Simulation summary

Compound  Symmetry  System  Method  Remark  Result  lab value
CaMnC2O6  R-3  -  mBJ  -  electron band mass 2.12 mₑ  -
Cu3AsSe4  No. 121  +0.75% uniaxial strain parallel to [001]  PBEsol  -  ⟨ε⊥⟩ -0.302 %  -
KBaPbNbO6  F-43m  -  PBEsol  -  calculated energy band gap 1.42 eV  -
MgZnSSe  P3m1  +0.8% uniaxial strain along [0001]  PBEsol  -  mean atomic volume 22.6 Å³/atom  -
rock-salt AgCl  Fm-3m  +4.5% shear strain between [001] and [110]  GFN1-xTB (tight binding)  -  strain energy 0.352 meV atom⁻¹; shear component of the stress tensor 0.117 GPa  -
FeCoPtNi  No. 47  -  PET-OMat-S (machine-learned potential)  -  mean atomic volume 12.4 Å³/atom  -
CrTiHfN3  P3m1  -  r2SCAN  doubtful: it includes the strain energy of another functional's geometry  heat of formation -1.55 eV atom⁻¹  -
SnGe  P63/mmc  -  r2SCAN  -  density of states within about 0.2 eV of the Fermi energy 0.500 states/eV per atom; average Fermi velocity 10.13 10⁵ m/s  -
K2CuBiBr6  Fm-3m  at 1 GPa  GLLB-SC  -  hole effective mass mh* harmonically averaged over directions 0.440 mₑ  -
2H-SiC  -  -1.5% [11-20] uniaxial strain, lateral dimensions fixed  PBEsol  without LO-TO splitting  highest optical phonon frequency at Γ 835 cm⁻¹  unstrained SiC (3-layer polytype, F-43m): highest zone-centre phonon 795 cm⁻¹ (Raman)
Fe8Cu2Zn3B4  No. 65  -  PBE  -  mean atomic volume 10.3 Å³/atom  -
BaCaTi2O6  No. 225  -  HSE06  -  calculated energy band gap 3.21 eV  -